[M06-SX] monoclinic Se2Br (C2/m, no. 12): theoretical Eg = 1.7 eV
[MS1] orthorhombic ordered Cs0.75Rb0.25Cl (Cmmm, no. 65): formation energy = -2.1 eV/atom
[PET-OMAD-S (machine-learned potential)] GaAl4As2Sb3 (I-4m2): elastic stiffness coefficient c44 = 38.80 GPa, Poisson's ratio from the Hill-averaged bulk and shear moduli = 0.271, estimated Vickers hardness (empirical correlation) = 4.449 GPa, longitudinal wave speed cL in a polycrystal = 4.649 km s⁻¹, polycrystalline transverse sound velocity = 2.606 km s⁻¹, ΘD (elastic) = 289.6 K
[r2SCAN+SOC] trigonal ScLaPt2Al2 (P-3m1, no. 164): average volume per atom = 20 Å³ per atom
[MGGAC] tetragonal BaTl2Te4 (P4/nbm, no. 125): theoretical smallest valence-to-conduction band gap at the same k-point = 0.551 eV
[DFT-PBEsol] tetragonal Nb2PtCu (I4/mmm, no. 139): room-temperature resistivity = 13 uOhm cm
[r2SCAN+SOC] Si5C2Ge2Sn (R3m): average volume per atom = 18 Å³ per atom
[N12] MgRuAl (Pmmm): average volume per atom = 18 Å³ per atom
[DFT-HSE06] hexagonal ordered Na0.5Li0.5S (P-6m2, no. 187): theoretical Eg = 1.7 eV
[mBEEF] LaSb2O4I (P4/mmm): average volume per atom = 19 Å³ per atom
[DFT-r2SCAN] HgSc4As4Se (R3m): average volume per atom = 28 Å³ per atom
[DFT-PBEsol] K2AuCuTe2 (C2/m): CBM effective mass = 0.31 m₀
[HISS+SOC] Ba2SrCd2 (P-3m1): average volume per atom = 44 Å³ per atom
[DFT-PBEsol] monoclinic Sn3SeTeS (C2, no. 5): average volume per atom = 27 Å³ per atom
[PET-OMAD-S (machine-learned potential)] tetragonal BaPdGaSi2 (I4mm, no. 107): average volume per atom = 20 Å³ per atom
[DFT-PBEsol] rhombohedral zinc telluride (R3m, no. 160) (remark: doubtful): mean clamped-ion dielectric constant = 8.966, n_avg (long-wavelength limit, mean over directions) = 2.994 [observed: ZnTe (sphalerite, F-43m): electronic permittivity 7.28; ZnTe (zincblende, F-43m): refractive index 3.06 (single crystal, at 589 nm, 298 K)]
[DFT-PBEsol] rhombohedral Zn2TiSnO6 (R3, no. 146), fixed Zn2HfSnO6 cell (remark: without LO-TO splitting): top zone-centre optical mode = 624 1/cm
[DFT-r2SCAN] KNa3Te2 (P-4m2), on the lattice of KNa3Se2: mean nearest-neighbour (NN) spacing = 3.020 Å, average of the 8 shortest interatomic distances from the Te site = 3.048 Å
[DFT-r2SCAN] tetragonal Pd7In (I4/mmm, no. 139), uniaxial strain ε = +2% along [100]: c-axis length = 15.79 Å, ρ = 11.54 g/cm3, mean nearest-neighbour (NN) spacing = 2.766 Å, min. Pd–1NN distance = 2.756 Å, longest Pd bond length in the first coordination shell = 2.831 Å, mean transverse normal strain = -0.858 %
[r2SCAN+D3(BJ)] trigonal ordered In0.25Ga0.75Te0.75S0.25 (P3m1, no. 156), external pressure of 1.5 GPa: frequency of the lowest Γ-point optical mode (negative values denote imaginary frequencies) = 22.88 1/cm
[r2SCAN+D3(BJ)] triclinic Hf2SnSTe3Se2 (P1, no. 1): formation energy = -0.9 eV/atom
[DFT-HSE06] monoclinic ordered In0.25Ga0.25Al0.5Sb0.5As0.5 (Cm, no. 8), uniaxial strain ε = +1.2% along [010]: theoretical smallest valence-to-conduction band gap at the same k-point = 0.934 eV, E(ε) − E(0) = 1.081 meV per atom, applied uniaxial stress (σ > 0 for tension) = 1.053 GPa
[PET-OMAD-S (machine-learned potential)] Zn4SeTe3 (Amm2): formation energy = -0.5 eV/atom
[DFT-PBEsol] rutile tin dioxide (P42/mnm, no. 136) (remark: without LO-TO splitting): top zone-centre optical mode = 733 1/cm [observed: highest zone-centre phonon 779.5 cm⁻¹ (rutile, powder, 80 K, Raman spectroscopy)]